Simulation summary

Calculations on V₂Ir₅Mn (Amm2, #38) with PBEsol+DMFT yield a largest lasting moment of a d shell in the paramagnet of 2.080 μB and a largest instantaneous moment of a d shell of 2.777 μB.
Calculations on La₆BiSbO₆ (Cm, #8) with DFT (PBEsol) yield a mean electron effective mass of 0.83 m_e.
Calculations on Na₂AuCoO₄ (Pm, #6) (-2% biaxial strain in the (100) plane) with HSE06 hybrid DFT yield a largest spin moment on one atom of 1.781 μB.
With HSE06 hybrid DFT, we obtain for NaAuC₂ (P4/mmm, #123) a computed smallest direct gap of 2.201 eV.
Calculations on Cs₃AuGe₄ (Pmmn, #59) (-1.5% uniaxial strain along [010], other dimensions held) with HSE06@PBE yield a computed smallest direct gap of 1.416 eV.
Calculations on TiCr6Ge6 (P6/mmm) with DFT (PBEsol) yield a density of states within about 0.4 eV of the Fermi level of 0.909 states/eV per atom.
Calculations on Y3ScGa4O12 (Pm) (on the lattice of Y3ScAl4O12) with HSE06 hybrid DFT yield an elastic Debye temperature of 643.6 K.
With PET-OMat-S (machine-learned potential), we obtain for CrMnPd₆ (P4/mmm, #123) an elastic constant C44 of 85.66 GPa, a Poisson's ratio (Hill average) of 0.302, a longitudinal speed of sound in a polycrystal of 4.452 km/s, a transverse speed of sound in a polycrystal of 2.370 km/s and an elastic Debye temperature of 320.1 K.
With HSE06 hybrid DFT, we obtain for Ga2STe2 (Imm2) a computed band gap of 2.42 eV.
With DFT (PBEsol), we obtain for MnCoZrSi₂ (I4̄m2, #119) a lowest optical phonon at the zone centre (negative if imaginary) of 155.7 cm⁻¹.
Calculations on BaSrAgBi (F4̄3m, #216) (+2% biaxial strain in the (111) plane) with r2SCAN0 yield a volume of 35.8 Å³/atom.
Calculations on C6N4 (P21/c) (at 6 GPa) with LMBJ yield a computed band gap of 2.01 eV.
Calculations on Bi2Se3 (R-3) with SevenNet-l3i5 (machine-learned potential) yield a volume of 32.9 Å³/atom. When Bi2Se3 (R-3m) is measured, the volume is 28.38 Å³/atom (diffraction).
Calculations on Zr₃Ga₄ (Immm, #71) (+1% biaxial strain in the (001) plane) with MACE-MPA-0 (machine-learned potential) yield a volume of 19.1 Å³/atom.
With AM05, we obtain for Rh₅Al₃ (Cmmm, #65) (+1% biaxial strain in the (001) plane) a density of states within about 0.2 eV of the Fermi level of 0.675 states/eV per atom.
Calculations on Cs4Au2PBi (Amm2) with DFT (PBEsol) yield an elastic Debye temperature of 87.89 K.
Calculations on CrTaN₂ (Cm, #8) with HSE06 hybrid DFT yield a net magnetic moment of 0.00 μB/atom.
With DFT (PBEsol), we obtain for Co7NiGe4 (C2/m) a lattice constant a of 11.42 Å, a lattice constant b of 3.700 Å, a lattice constant c of 7.401 Å, a density of 9.482 g/cm³, a mean distance to the nearest neighbour of 2.369 Å and a β of the conventional cell of 121.5 °.
Calculations on Pt₃Ni₃Cd₂ (Pmmm, #47) (no spin) with HSE06 hybrid DFT yield a computed band gap of 0.00 eV.
With TASK, we obtain for Na2Li2TiS2O2 (C2/m) a mean electron effective mass of 2.45 m_e.
Calculations on NdS₃ (Cmcm, #63) with rev-vdW-DF2 yield a density of states within about 0.2 eV of the Fermi level of 0.669 states/eV per atom, a spin polarisation near the Fermi level of 73.51 % and a largest spin moment on one atom of 2.807 μB.
With DFT (PBEsol), we obtain for Au₉InSn₂ (P6̄m2, #187) (+3% biaxial strain in the (0001) plane, other dimensions held) (remark: doubtful) an energy relative to the unstrained cell of 18.90 meV/atom.
With PET-OMat-S (machine-learned potential), we obtain for KAlSTe (I2₁2₁2₁, #24) a volume of 31.9 Å³/atom.
Calculations on MnSnGe (I4mm) with PBEsol+SOC yield a net magnetic moment of 0.89 μB/atom.